Calculated properties

We ran GFN1-xTB (tight binding) on zinc-blende SiSn and found that its K0 is 64 GPa. When MnFePtNi5 (space group P4/mmm) is calculated with MACE-MPA-0 (machine-learned potential), the K0 is 198 GPa. When InGa2PAs2 (space group Imm2) is calculated with DFT (PBEsol), the K0 is 69 GPa. We ran DFT (PBE) on face-centered cubic elemental lead and found that its K0 is 40 GPa. When Pb (Fm-3m) is measured, the bulk modulus is 42 GPa (fcc (cF4), powder, 300 K, energy-dispersive XRD in diamond-anvil cell). We ran DFT (PBE) on ScYN2 (space group P4/mmm) and found that its K0 is 176 GPa. We ran MACE-MPA-0 (machine-learned potential) on In3B2P2As3 (space group R3m) and found that its K0 is 69 GPa. When GeSi11 (space group R3) is calculated with r2SCAN meta-GGA, the K0 is 95 GPa. We ran MACE-MPA-0 (machine-learned potential) on Zr2NbSnTe8 (space group P2/m) (remark: doubtful: it relaxed to a cell whose proportions differ from the given one's by over 8%) and found that its K0 is 13 GPa. We ran SevenNet-l3i5 (machine-learned potential) on ZrMoPd6 (space group Pmm2) and found that its K0 is 177 GPa. When Y2ScAlN4 (space group P2/m) is calculated with RPBE, the K0 is 165 GPa. We ran PET-OMat-S+D3(BJ) (machine-learned potential) on zinc silicon nitride (space group R3m) and found that its K0 is 175 GPa. We ran AM05 on Ta3MoC4 (space group Pm-3m) and found that its K0 is 350 GPa. When Pb4MgSnTe6 (space group P-3m1) is calculated with DFT (PBE), the K0 is 40 GPa. When MoW (space group Pm-3m) (on the lattice of NbW) is calculated with DFT (PBE), the K0 is 216 GPa. When L12 Pt3Sn (space group Pm-3m) is calculated with r2SCAN meta-GGA, the K0 is 223 GPa. When strontium tin oxide (space group Pm-3m) (on the lattice of SrTiO3) is calculated with PET-OMAD-S (machine-learned potential), the K0 is 269 GPa.